{"compound": "rhombohedral RbYF4", "space_group": "#166", "system": "on the lattice of KYF4", "method": "HSE06@PBE", "calculated direct band gap [eV]": 9.662}
{"compound": "rhombohedral ordered NiGe0.25Si0.75", "space_group": "#146", "method": "DFT (PBE)", "mean atomic volume [Å³/atom]": 12.0}
{"compound": "orthorhombic La2Co3Cu3", "space_group": "#47", "system": "+2.4% biaxial strain in the (001) plane", "method": "revPBE", "remark": "doubtful", "density of states N(E) averaged over approximately E_F ± 0.2 eV [states/eV per atom]": 0.673}
{"compound": "monoclinic GeSi2", "space_group": "#8", "method": "Tersoff (force field)", "mean atomic volume [Å³/atom]": 20.8}
{"compound": "rock-salt BaS", "space_group": "#225", "system": "+2% uniaxial strain along [110], other dimensions held", "method": "AM05", "strain energy per atom [meV/atom]": 3.167, "uniaxial tensile stress (negative in compression) [GPa]": 1.531}
{"compound": "rhombohedral InGaO3", "space_group": "#167", "method": "HSE06@PBE", "calculated direct band gap [eV]": 2.675, "experiment": "InGaO3 (β-Ga2O3 type, C2/m): band gap = 3.3 eV (approximate)"}
{"compound": "MoTe2", "system": "sheet", "method": "DFT (PBE)", "EA [eV]": 3.88}
{"compound": "monoclinic Ta3NbN4O4", "space_group": "#8", "system": "+1% biaxial strain in the (001) plane", "method": "mBJ", "calculated direct band gap [eV]": 2.891}
{"compound": "rhombohedral Mg2PI", "space_group": "#160", "method": "DFT (PBEsol)", "m_e* [m_e]": 0.18}
{"compound": "rhombohedral ZnScAlS4", "space_group": "#160", "system": "at 4 GPa", "method": "DFT (PBEsol)", "lattice parameter along the a axis [Å]": 3.671, "unit-cell edge length c [Å]": 34.16, "mass density [g/cm^3]": 3.317, "nearest-neighbor distance averaged over all atoms [Å]": 2.302, "S-site bond distance averaged over the first neighbor shell [Å]": 2.441}
{"compound": "tetragonal NaLiFe2Sb2", "space_group": "#99", "system": "on the lattice of NaLiFe2As2", "method": "DFT (PBEsol)", "net spin moment [μB per atom]": 0.42}
{"compound": "ZnSe", "system": "-3% biaxial strain in the (001) plane", "method": "MACE-MPA-0 (machine-learned potential)", "strain energy per atom [meV/atom]": 9.771, "⟨σ_∥⟩ (tension positive) [GPa]": -2.241}
{"compound": "monoclinic Y3Sc2In3N8", "space_group": "#6", "system": "+1.5% uniaxial strain along [010]", "method": "DFT (PBE)", "lattice parameter along the a axis [Å]": 6.402, "cell length b [Å]": 3.741, "unit-cell edge length c [Å]": 10.96, "mass density [g/cm^3]": 5.146, "nearest-neighbor distance averaged over all atoms [Å]": 2.174, "min. Sc–1NN distance [Å]": 2.089}
{"compound": "orthorhombic SnPb2SiGe4", "space_group": "#38", "system": "+1.5% biaxial strain in the (010) plane", "method": "DFT (PBE)", "mean atomic volume [Å³/atom]": 30.0}
{"compound": "trigonal K3ClI2", "space_group": "#164", "system": "-1.2% biaxial strain in the (11-20) plane", "method": "PBE0", "calculated direct band gap [eV]": 5.540}
{"compound": "cubic Fe", "space_group": "#225", "method": "DFT (PBEsol)", "remark": "doubtful", "mean atomic volume [Å³/atom]": 9.8, "experiment": "Fe (Im-3m): volume = 11.64 Å³/atom (10 K, diffraction)"}
{"compound": "orthorhombic LuGaSn", "space_group": "#74", "method": "revPBE+D3(BJ)", "remark": "doubtful: it includes the strain energy of another functional's geometry", "formation energy per atom [eV/atom]": -0.41}
{"compound": "monoclinic MgCd3Zn2O6", "space_group": "#8", "system": "-0.8% biaxial strain in the (001) plane", "method": "DFT (PBE)", "mean atomic volume [Å³/atom]": 14.3}
{"compound": "tetragonal SnSe2", "space_group": "#122", "system": "on the lattice of SnS2", "method": "HSE06 hybrid DFT", "calculated energy gap [eV]": 1.83, "experiment": "unstrained SnSe2 (CdI2 type, P-3m1): band gap = 1.03 eV (single crystal, 77 K, indirect, forbidden transitions, phonon energy ignored, optical absorption edge)"}
{"compound": "TaReS2Se2", "space_group": "P-6m2", "method": "r2SCAN meta-GGA", "density of states N(E) averaged over approximately E_F ± 0.2 eV [states/eV per atom]": 0.556, "spin polarization P close to the Fermi level [%]": 39.46, "largest local magnetic moment (spin contribution) [μB]": 0.572}
{"compound": "Ga3AlN4", "space_group": "C2/m", "method": "MACE-MPA-0 (machine-learned potential)", "mean atomic volume [Å³/atom]": 9.4}
{"compound": "monoclinic NbSn2Se6", "space_group": "#12", "method": "DFT-LDA", "remark": "doubtful: it includes the strain energy of another functional's geometry", "formation energy per atom [eV/atom]": -0.46}
{"compound": "rhombohedral InGaPAs", "space_group": "#160", "system": "+1.5% uniaxial strain along [0001]", "method": "HSEsol", "calculated direct band gap [eV]": 0.529}
{"compound": "orthorhombic BaAg2SnTe4", "space_group": "#35", "system": "at 4 GPa", "method": "DFT (PBE)", "mean atomic volume [Å³/atom]": 30.5}
{"compound": "trigonal TiNb2CN2", "space_group": "#156", "system": "+1.2% uniaxial strain along [11-20]", "method": "DFT (PBEsol)", "density of states N(E) averaged over approximately E_F ± 0.2 eV [states/eV per atom]": 0.448, "strain energy per atom [meV/atom]": 1.450, "uniaxial tensile stress (negative in compression) [GPa]": 4.054}
{"compound": "RuCoIrPtSi8", "space_group": "Pmm2", "system": "-2.4% biaxial strain in the (001) plane", "method": "DFT (PBE)", "mean atomic volume [Å³/atom]": 14.7}
{"compound": "MgCdHg2Te4", "space_group": "Pmm2", "system": "-1.5% uniaxial strain along [001]", "method": "HSE06@PBE", "calculated energy gap [eV]": 0.98}
{"compound": "orthorhombic MgCd2STe2", "space_group": "#44", "system": "+3% biaxial strain in the (100) plane, other dimensions held", "method": "DFT-LDA", "strain energy per atom [meV/atom]": 17.58, "⟨σ_∥⟩ (tension positive) [GPa]": 3.063}
{"compound": "anti-Ruddlesden-Popper Ca4Sb2O", "method": "GLLB-SC", "m_e* [m_e]": 0.26}
{"compound": "ScY2AlN4", "space_group": "P-42m", "method": "HSE06 hybrid DFT", "calculated energy gap [eV]": 1.99}
{"compound": "rock-salt LiCl", "space_group": "#225", "method": "PBE+D4", "mean atomic volume [Å³/atom]": 16.4, "experiment": "volume = 17.00 Å³/atom (diffraction)"}
{"compound": "NiPtCuAl", "space_group": "F-43m", "method": "PW91", "formation energy per atom [eV/atom]": -0.44}